Computed values

[PBE0@PBE] orthorhombic molybdic oxide, 2D slab, thickness of 2 layers: conduction band minimum below the vacuum level = 6.0 eV [lab value: MoO3 (Pnma): electron affinity 6.4 eV]
[DFT (LDA)] tetragonal AlCMnSc₂ (space group P4/mmm, no. 123) (remark: doubtful: it includes the strain energy of another functional's geometry): mixing energy relative to Mn₃AlC and Sc₃AlC in the Pm-3m structure = -84.32 meV per atom
[DFT (PBE)] trigonal AlAsGaN(11-20) slab (space group P3m1, no. 156), t_film = 7.2 Å: surface energy = 0.1 J/m^2
[DFT (PBE)] monoclinic Ge₃N₈Si₃ (space group Pm, no. 6), Ga incorporated on the Si sublattice (site 2 of 3), 1/6 substitution (remark: doubtful: the moment doesn't fit the electron count, so bands are partly filled on this k-mesh): net spin magnetic moment per cell = 0.699 μ_B, largest local magnetic moment (spin contribution) = 0.225 μ_B
[DFT (LDA)] monoclinic C (carbon) (space group C2/m, no. 12), neutral single vacancy (site 2 of 2), 36-atom host supercell (remark: doubtful: the moment doesn't fit the electron count, so bands are partly filled on this k-mesh): net spin magnetic moment per cell = 0.764 μ_B, largest local magnetic moment (spin contribution) = 0.084 μ_B
[revPBE+D3(BJ)] monoclinic I₈MgPb₃ (space group P2/m, no. 10), 2D slab, 1-layer slab: mh* (harmonic average over directions) = 2.180 m₀
[WC] rutile vanadium(IV) oxide(001) slab (space group P4₂/mnm, no. 136), t_film = 4.2 Å: calculated band gap = 0.0 eV [lab value: bulk VO2 (monoclinic M1, P21/c): optical gap 0.6 eV]
[SevenNet-0+D3(BJ) (machine-learned potential)] spinel magnesium indate (space group Fd-3m, no. 227): mean atomic volume = 13 Å3/atom
[DFT (r2SCAN)] tetragonal SiSe₂ (silicon(IV) selenide) (space group I-42d, no. 122), (110) surface plane, t_film = 12.1 Å (remark: doubtful: it includes the strain energy of another functional's geometry): surface energy = 0.5 J/m^2
[DFT (PBEsol)] orthorhombic B₂CoFeNi₂ (space group Fmm2, no. 42): formation enthalpy = -0.3 eV atom⁻¹
[DFT (PBE)] 2H-tungsten telluride (space group P6₃/mmc, no. 194), neutral W-on-Te antisite defect, +2.4% biaxial strain in the (0001) plane, 24-atom supercell (remark: doubtful): net spin magnetic moment per cell = 0.123 μ_B, largest local magnetic moment (spin contribution) = 0.037 μ_B
[optB88-vdW] La3Mg (space group Pm-3m), (111) surface, 5.8 Å film: E_vac − EF = 2.5 eV
[DFT (PBE)] orthorhombic InSe (indium(II) selenide) (space group Pnnm, no. 58), (010) surface plane, t_film = 11.1 Å: E_vac − EF = 4.3 eV [lab value: InSe (R3m): work function 4.5 eV ((001) face, XPS secondary-electron cutoff)]
[MACE-MPA-0 (machine-learned potential)] hexagonal Cu₃Sn(0001) slab (space group P6₃/mmc, no. 194), t_film = 4.2 Å: surface energy = 0.8 J/m^2
[DFT (PBE)] Y2ScAlN4 (space group R3m): calculated band gap = 0.3 eV
[DFT (LDA)] Co4Pd3, (100) film, about 10 Å thick ({211} on the underlying cubic axes), with Ni for the outermost Pd: E_vac − EF = 4.4 eV
[DFT (r2SCAN)] Mg2SeTe (space group Pmn21), S substituting for Te, 1 in 8: a-axis lattice constant = 4.350 angstrom, unit-cell parameter b = 7.564 angstrom, lattice constant c = 7.046 angstrom, mean dopant–neighbour distance over the 4 closest atoms = 2.485 angstrom, per-atom volume change ΔV/V0 = -2.466 %
[DFT (PBE)] Ag2Se (space group Cmcm), (010) surface, 11.6 Å film: calculated Eg^dir = 0.891 eV [lab value: bulk Ag2Se (P212121): band gap 0.15 eV]
[DFT (r2SCAN)] alpha-cristobalite silicon dioxide(100) slab, t_film = 12.7 Å (remark: doubtful: it includes the strain energy of another functional's geometry): surface energy = 2.1 J/m^2 [lab value: SiO2 (amorphous): mean surface energy 0.259 J/m² (296 K, surface in air, HF solution calorimetry)]
[rSCAN] trigonal Cu₂GaInO₄(10-10) slab (space group P-3m1, no. 164), t_film = 10.9 Å: E_vac − E_VBM = 5.2 eV
[DFT (PBE)] monoclinic Mo₂Si₁₀W₃(001) slab (space group C2/m, no. 12), t_film = 14.8 Å: E_vac − EF = 5.1 eV
[PBE+D3(BJ)] trigonal GaLaTe₃ (space group P3m1, no. 156): calculated largest gap near EF = 0.332 eV, calculated HOMO-LUMO gap = 0.332 eV
[PET-OMat-S (machine-learned potential)] monoclinic N₃Ti₂Zr (space group C2/m, no. 12): formation enthalpy = -1.8 eV atom⁻¹
[DFT (PBE)] HfSnS4 (space group I41/a): formation enthalpy = -0.8 eV atom⁻¹